PbSnSSe in R3m; DFT (PBEsol); a-axis length 4.191 Å; lattice constant c 20.51 Å
chalcopyrite MgSiAs2 in I-42d, (110) surface, 4.2 Å film; DFT (PBEsol); nearest-neighbor distance averaged over all atoms 2.345 Å; geometric slab thickness excluding atomic radii 3.188 Å; minimum interatomic distance 2.248 Å
ilmenite-type LiNbO₃ in R-3; MACE-MPA-0+D3(BJ) (machine-learned potential); volume per atom 11.3 Å3/atom; vs measured: volume = 11.26 Å³/atom (diffraction)
PbHg2SeTe2 in Cm; r2SCAN meta-GGA; E_form -0.28 eV atom⁻¹
TaAl in Cmmm; DFT (PBE); E_form -0.23 eV atom⁻¹; vs measured: TaAl (phase not stated): formation enthalpy = -19.2 kcal/mol, or -0.416 eV/atom (298 K)
YInN₂ in P4/mmm, (110) face, 9.6 Å film; PW91 (remark: doubtful); mean density of states in a window of roughly ±0.2 eV centred on EF 0.060 states/eV per atom
WTaS3Se in P3m1, neutral Ta interstitial, 24-atom cell; r²SCAN+D3(BJ); mean density of states in a window of roughly ±0.4 eV centred on EF 0.301 states/eV per atom
ZrSnSe₄ in Imma; MS2; mean density of states in a window of roughly ±0.4 eV centred on EF 0.179 states/eV per atom
Zn5S4Te in I-4m2; AM05 (remark: doubtful: the pseudopotential, basis or grid may have caused an error); me* 0.14 m_e
ordered Ta₀.₅Nb₀.₅, thin film exposing the (010) face, about 14 Å thick ({110} on the underlying cubic axes), with V for the outermost Nb; PW91; mean density of states in a window of roughly ±0.2 eV centred on EF 1.497 states/eV per atom
BaSrF₂I₂ in R-3m, (11-20) face, 8.5 Å film; DFT (PBEsol); valence band maximum below the vacuum level 5.65 eV
Pb₄S₃O in Pm; DFT-LDA (remark: doubtful: it includes the strain energy of another functional's geometry); mixing enthalpy with respect to Pbcm PbO and Pbcm PbS 112.9 meV per atom
GeC7 in P-43m; MACE-MPA-0 (machine-learned potential); volume per atom 7.1 Å3/atom
MoRu in P-6m2, (11-20) face, 9.7 Å film; DFT (PBE); work function Φ 4.25 eV
Y₂HfO₅ in Cmcm, (001) face, 16.3 Å film; DFT (PBEsol); EA 1.23 eV
cubic spinel Ge₂SiN₄, substitutional Sb on the Si site (SbSi), 1 in 8; DFT (PBEsol); a-axis length 8.136 Å; average nearest-neighbor distance at the 4-coordinate dopant site 1.993 Å; relative change in volume per atom 2.365 %
Fe₃Pd in Cmmm, (010) face, 6.3 Å film; WC; calculated energy band gap 0.00 eV
Cd₂SiGeAs₄ in I-4; DFT (PBE); Hill shear modulus 28.46 GPa; aggregate Young's modulus Y (VRH) 72.88 GPa; maximum zone-centre phonon frequency ω_max of the modelled cell 354.3 cm⁻¹; mixing enthalpy with respect to I-42d CdSiAs₂ and I-42d CdGeAs₂ -0.400 meV per atom; Poisson's ratio νH in the Hill approximation 0.280; polycrystalline longitudinal sound velocity 4.301 km/s
bixbyite In₂O₃, neutral H interstitial (Hᵢ), 40-atom cell, In-rich; DFT (PBE) (remark: doubtful: it includes the strain energy of another functional's geometry); ΔEf 0.48 eV
LaYV₂O₈ in I-4m2; DFT (PBEsol); mixing enthalpy with respect to I41/amd YVO₄ and I41/amd LaVO₄ 17.05 meV per atom
2H-WSSe, two-dimensional structure, 1 layer; PBE+D3(BJ); energy of cleavage 0.59 J/m2
TaNb₇C₂N₂ in Pm; r2SCAN meta-GGA; mean density of states in a window of roughly ±0.4 eV centred on EF 0.403 states/eV per atom; mixing enthalpy with respect to P21/m Nb₄CN and P21/m Ta₄CN -0.176 meV per atom
Rb₂HfF₆ in P-3m1; vdW-DF-C09; E_form -3.80 eV atom⁻¹
ordered Sn₀.₅Ge₀.₅O₂ in Cmmm, (010) face, 13.1 Å film; DFT (PBE); EA 6.42 eV
Ge₂Sb₄Se₃Te₅, two-dimensional structure; DFT (PBEsol) (remark: doubtful); valence band maximum below the vacuum level 5.67 eV
GeSb₂Se₄, substitutional As on the Se site (AsSe) (next to 3 Sb) in a sheet, under +2.4% of biaxial strain in its plane, 6.25% As; rev-vdW-DF2; vertical height h between the lowest and highest atoms 10.35 Å; average nearest-neighbor distance at the 3-coordinate dopant site 2.765 Å; areal strain based on area per atom 0.000 %
Ag2Ni3Sn2 in Cm, (010) surface, 8.0 Å film; r2SCAN meta-GGA; work function Φ 4.51 eV
InCl in Cmcm, (001) face, 15.8 Å film; HSE06@PBE; valence band maximum below the vacuum level 5.31 eV
Cu₂WS₂Se₂ in P2; PBE+D3(BJ) (remark: without LO-TO splitting); ω_max(Γ) 438 cm⁻¹
ScAl2N3 in P-3m1, O substituting for N (next to 1 Al and 4 Sc), 1 in 18; BLYP (remark: doubtful: it includes the strain energy of another functional's geometry); substitutional energy -1.94 eV
Nb4C3 in R-3m, (11-20) surface, 4.7 Å film; DFT (PBEsol); surface energy γ 3.39 J/m2
ZrWC₂ in P-6m2; PET-OMAD-S (machine-learned potential); E_form -0.21 eV atom⁻¹